Computed values

We ran r²SCAN on L12 AuCu3 in Pm-3m (uniaxially strained by +2% along [001]) and found that its density of states within about 0.2 eV of the Fermi energy is 0.290 states/eV per atom, its Fermi velocity averaged over the Fermi surface is 8.864 10⁵ m/s, its E(ε) − E(0) is 0.887 meV atom⁻¹ and its σ_uniaxial (tensile > 0) is 1.834 GPa.

When a free-standing 2D crystal of GST124 is calculated with PBEsol, the wavenumber of the lowest-lying optical phonon at the Brillouin zone centre (negative if imaginary) is 37.00 1/cm.

When BiAlO3 in I4/mcm is calculated with SCAN, the average volume per atom is 10.6 Å³ per atom.

Experimentally, TiSi2 (Fddd) has a volume of 14.14 Å³/atom (diffraction). When C54 titanium disilicide is calculated with r²SCAN, the average volume per atom is 14.0 Å³ per atom.

We ran rigid-ion Morse (force field) on hexagonal barium germanate in P63mc and found that its total-energy difference E − E_P63/mmc is 0.00 meV atom⁻¹.

When monoclinic TiSi3O8 in C2/m is calculated with r²SCAN, the formation energy from the elements is -2.93 eV per atom.

When a free-standing 2D crystal of SnPtS3Se (+1.5% uniaxial strain along the shortest lattice vector) is calculated with PBE (remark: doubtful), the ionisation energy is 6.26 eV.

When hexagonal WVSe4 in P-6m2 (uniaxially strained by -1.5% along [1-100]) is calculated with vdW-DF-cx, the density of states within about 0.2 eV of the Fermi energy is 0.252 states/eV per atom, the spin polarisation of the electronic states near the Fermi level is -29.21 % and the max. atomic spin moment ms is 0.943 Bohr magnetons.